With PBE+U, we obtain for MnBe₃RbF₉ [P-6c2] a net magnetization of 0.36 μB/atom.
With PET-OMAD-S (machine-learned potential), we obtain for ordered Hf₀.₅Zr₀.₅C [R-3m] ((0001) biaxial strain, ε = -1.5%) a volume per atom of 12.2 A^3/atom.
Calculations on Re2Se4Cl5 [P1] with TASK (remark: doubtful) yield an electron effective mass m* of 3.54 m_0.
With HSE06@PBE, we obtain for In₃P₂As [Cm] ((001) biaxial strain, ε = -2%) a calculated VBM–CBM gap of 0.96 eV.
With DFT (PBEsol), we obtain for SnZrSr₂O₆ [I4/m] (uniaxially strained by -1.6% along [001]) (remark: without LO-TO splitting) a top zone-centre optical mode of 801 cm-1.
With r2SCAN+D4, we obtain for AlGa₂P₂As [P3m1] an electron effective mass m* of 0.37 m_0.
With DFT (PBEsol), we obtain for AsCuS₂ [P3m1] (remark: doubtful) an electron effective mass m* of 0.16 m_0.
With PBE+D3(BJ), we obtain for germanium ditelluride [P3₂21] a volume per atom of 31.0 A^3/atom.
With DFT (PBE), we obtain for Pt₃FeCo₄ [I4/mmm] ((001) biaxial strain, ε = +1%) a volume per atom of 13.2 A^3/atom.
Calculations on ordered BaZr₀.₅Ti₀.₅O₃ [P4/mmm] ((110) biaxial strain, ε = -1%) with rigid-ion Morse (force field) yield a strain energy per atom of 2.972 meV atom⁻¹ and an avg. in-plane stress (+ = tension) of -3.490 GPa.
In the lab, unstrained NaSbO3 (ilmenite, R-3) shows a band gap of 3.6 eV. Calculations on ilmenite sodium antimonate ((0001) biaxial strain, ε = -1.2%) with HSE06@PBE yield a calculated Eg (direct) of 4.625 eV.
With DFT (PBE), we obtain for Sn₂InCuP₄ [I-4] (remark: doubtful: it includes the strain energy of another functional's geometry) an E_form of -0.11 eV per atom.
Calculations on AlIn₂As₃ [P3m1] with DFT (PBEsol) yield a volume per atom of 26.3 A^3/atom.
Calculations on Ga₂InYO₆ [R3] with SevenNet-l3i5 (machine-learned potential) yield a Voigt–Reuss–Hill shear modulus of 60.59 GPa, a modulus of elasticity (Hill average) of 162.0 GPa, an elastic constant C11 of 273.6 GPa, an elastic constant C12 of 144.9 GPa, an elastic constant C13 of 105.6 GPa and an elastic constant C33 of 240.5 GPa.
Calculations on ErZrC2 [R-3m] with DFT (PBEsol) yield a total DOS at the Fermi energy of 1.865 states/eV per atom, an average Fermi velocity of 1.269 10⁵ m/s, a spin polarisation near the Fermi level of -75.42 % and a max. atomic spin moment ms of 2.807 Bohr magnetons.
Calculations on Ru₂SnPb₃O₉ [P4/mmm] ((110) biaxial strain, ε = +1%) with SevenNet-0 (machine-learned potential) yield a strain energy per atom of 1.736 meV atom⁻¹ and an avg. in-plane stress (+ = tension) of 2.089 GPa.
When MnCuSb (cubic, F-43m) is measured, the ordered moment is 3.9 μB (for Mn, 4.2 K). Calculations on MnCuSb [I-4m2] with WC yield an electronic density of states near the Fermi level (within about 0.4 eV) of 0.378 states/eV per atom and a max. atomic spin moment ms of 3.952 Bohr magnetons.
Calculations on Sn₂ZnGeO₄ [Cm] ((100) biaxial strain, ε = -2.4%) with rSCAN yield a calculated Eg (direct) of 1.980 eV.
With DFT (PBE), we obtain for ordered In₀.₅Al₀.₅P [P-4m2] (uniaxially strained by -1% along [110]) an average Poisson strain of 0.345 %.
With DFT (PBEsol), we obtain for ScLaCoO₄ [I4mm] an electronic density of states near the Fermi level (within about 0.2 eV) of 0.229 states/eV per atom and a max. atomic spin moment ms of 0.912 Bohr magnetons.
With PET-OMat-S (machine-learned potential), we obtain for RuMo [P-6m2] (external pressure of 5 GPa) a volume per atom of 14.5 A^3/atom.
In the lab, TiO2 (P42/mnm) shows a highest zone-centre phonon of 24.78 THz (rutile, B2g mode, Raman scattering). Calculations on rutile (titanium dioxide) with PET-MAD-S 1.6 (machine-learned potential) (remark: without LO-TO splitting) yield a top zone-centre optical mode of 782 cm-1.
In the lab, unstrained NbLiS2 (P63/mmc) shows a volume of 15.49 Å³/atom (diffraction). Calculations on NbLiS₂ [P-6m2] ((0001) biaxial strain, ε = -1%) with DFT (PBE) yield a volume per atom of 16.2 A^3/atom.
Calculations on TiTaC2 [P4/mmm] (+2% uniaxial strain along [100], other dimensions held) with DFT (PBEsol) yield an electronic density of states near the Fermi level (within about 0.2 eV) of 0.302 states/eV per atom, an average Fermi velocity of 6.784 10⁵ m/s, a strain energy per atom of 7.418 meV atom⁻¹ and a σ (uniaxial, tension positive) of 11.08 GPa.
Calculations on ordered Hf₀.₇₅Ti₀.₂₅O₂ [Immm] with PET-OMat-S (machine-learned potential) yield a volume per atom of 12.2 A^3/atom.
With DFT (PBEsol), we obtain for Al₃Ga₃P₂As₄ [P3m1] (under +3.38% shear between [1-100] and [0001]) (remark: doubtful) an electron effective mass m* of 0.10 m_0.
Calculations on ordered AlAs₀.₅Sb₀.₅ [P3m1] (uniaxially strained by +3% along [1-100]) with PBE0 yield a calculated Eg (direct) of 1.203 eV.
Calculations on rock-salt niobium carbide [Fm-3m] (keeping the NbN lattice) with MS2 yield an electronic density of states near the Fermi level (within about 0.2 eV) of 0.337 states/eV per atom and an average Fermi velocity of 8.655 10⁵ m/s.
With LAK, we obtain for NbBiSr₂O₆ [Pmm2] a calculated Eg (direct) of 2.491 eV.
Calculations on an atomically thin sheet of lead chloride with HSE06@PBE yield a calculated Eg (direct) of 4.681 eV.
Measurements on SrZrO3 (Pnma) at ambient pressure find a volume of 13.79 Å³/atom (diffraction). With rigid-ion Morse (force field), we obtain for strontium zirconate [Pm-3m] (external pressure of 20 GPa) a volume per atom of 13.2 A^3/atom.
Calculations on Pt₃TiSi₄ [Pm] with PET-OMAD-S (machine-learned potential) yield a Voigt–Reuss–Hill shear modulus of 58.19 GPa, a modulus of elasticity (Hill average) of 156.8 GPa, a νH of 0.347, a longitudinal sound speed in the polycrystalline material of 4.910 km/s, a speed of sound (shear waves, polycrystal) of 2.373 km/s and a ΘD (elastic) of 322.2 K.